## Cd2Zn3S3Se2 (Imm2), (100) surface, 7.9 Å film
HSE06 hybrid DFT results
ionization potential: 6.4 eV

## ordered Mg0.25Cd0.75S0.5Te0.5 (Cm), (010) facet, 4.3 Å film
r2SCAN meta-GGA results
ionization potential: 6.1 eV

## Pt2SSe3 (P21/m), sheet, 2 layers
r2SCAN+D3(BJ) results
ionization potential: 5.4 eV

## TlInF3 (C2/m), (110) facet, 12.5 Å film
HSE06 hybrid DFT results
ionization potential: 6.4 eV

## cotunnite PbCl2 (Pnma), (001) facet, 14.9 Å film
r2SCAN meta-GGA results
ionization potential: 7.4 eV

## ordered Sr0.2Ca0.8O (C2/m), (010) facet, 6.8 Å film
r2SCAN meta-GGA results
ionization potential: 3.7 eV

## FrLi2As (Pmmn), (010) facet, 17.6 Å film
r2SCAN+D3(BJ)+SOC results
ionization potential: 2.6 eV

## GeSiC2 (Ama2), (100) surface, 7.9 Å film
r2SCAN+SOC results
ionization potential: 4.9 eV

## LaVO4 (I41/a), (001) facet, 5.9 Å film
HISS+SOC results
ionization potential: 8.5 eV

## ordered Cd0.2Hg0.8Se0.2Te0.8 (Imm2), (010) facet, 4.6 Å film
TM results
ionization potential: 5.1 eV

## Fe2PVO7, (010) film, about 8 Å thick ({11-20} on the underlying hexagonal axes), with S for the outermost O
r2SCAN meta-GGA results
ionization potential: 5.5 eV

## GeS (R3m), (11-20) facet, 11.3 Å film
DFT-LDA results
ionization potential: 5.0 eV
measured: GeS (orthorhombic (GeS-type, Pnma)): ionisation energy = 5.7 eV (photoemission)